Computed values

crystal; symmetry; measured; functional; result
ScMg2Al; P4/mmm, No. 123; -; r2SCAN; V/N 20.5 Å^3/atom
LiCaP; Pnma, No. 62; -; a calculation of effective masses (r2SCAN on HSE06+D3's structure, without spin-orbit coupling); "mh* along the lightest direction 0.24 m₀; effective hole mass mh* along the direction of largest mass 0.86 m₀; splitting between the top two valence bands at the VBM 0.16 eV; minimum energy separation to the next conduction band for states near the CBM 0.41 eV; closest approach in energy of the top valence band to the next lower band around the VBM 0.08 eV; larger of the average electron and hole effective masses in r2SCAN 0.54 m₀"
Cs2Pb2Si4O11; Fmm2, No. 42; -; r2SCAN; "density 4.51 g/cc; atomization energy per atom 5.49 eV per atom"
Th6SiP7; R3, No. 146; -; r2SCAN, from the optical spectrum; free-carrier plasma energy 1.73 eV
half-Heusler NbCoSn; -; density = 8.54 g/cm³ (MgAgAs type, X-ray density); r2SCAN; "density 8.62 g/cc; ΔE vs. competing phases -157 meV per atom; atomization energy per atom 5.11 eV per atom"
Ag2HgI4 (silver tetraiodomercurate); I-42m, No. 121; Ag2HgI4 (I-4): band gap = 2.45 eV (nanostructure, diffuse reflectance); HSE06; theoretical energy band gap 2.10 eV
BiMgI2; R-3m, No. 166; -; HSE06; theoretical Eg^dir 1.03 eV
NiAuZn; P4mm, No. 99; -; r2SCAN; "density 13.01 g/cc; ΔE vs. competing phases 42 meV per atom; D(EF) 0.37 per eV per atom"